DFT results

PET-OMAD-S (machine-learned potential) predicts that orthorhombic Nb1 Ta3 [Cmcm, #63] has a bulk modulus of 168 GPa.
hybrid DFT (HSE06) predicts that hexagonal Ge1 Hf2 N1 [P63/mmc, #194] has a bulk modulus of 182 GPa.
SG4 gives Li2ZnBr2Cl2 [Cmm2] a bulk modulus of 14 GPa.
DFT-PBEsol predicts that ReNi8 [I4/mmm] has a bulk modulus of 252 GPa.
PET-OMAD-S (machine-learned potential) predicts that beta-Ti3Au [Pm-3n, #223] has a bulk modulus of 135 GPa.
SevenNet-0 (machine-learned potential) gives monoclinic Ta3 W2 [C2/m, #12] a bulk modulus of 239 GPa. In the lab, Ta0.6W0.4 (alloy, Im-3m) shows a bulk modulus of 237.9 GPa (298 K, ultrasonic pulse superposition).
DFT (r2SCAN) gives In6TeS12 [R-3] (remark: doubtful: it relaxed to a cell whose proportions differ from the given one's by over 8%) a bulk modulus of 26 GPa.
PET-OMAD-S (machine-learned potential) predicts that VW3N4 [Amm2] has a bulk modulus of 352 GPa.
DFT (LDA) predicts that tetragonal Ir2 Nb1 Rh1 [P4/mmm, #123] has a bulk modulus of 340 GPa.
DFT-PBEsol predicts that tetragonal Fe1 Mn2 Os1 Si8 [I4/mmm, #139] has a bulk modulus of 191 GPa.
PET-OMAD-S (machine-learned potential) predicts that tetragonal Ca1 Pt2 Zr2 [I4/mmm, #139] has a bulk modulus of 111 GPa.
MACE-MPA-0 (machine-learned potential) predicts that rhombohedral Cl6 Ge1 Li2 Pb1 [R3, #146] has a bulk modulus of 14 GPa.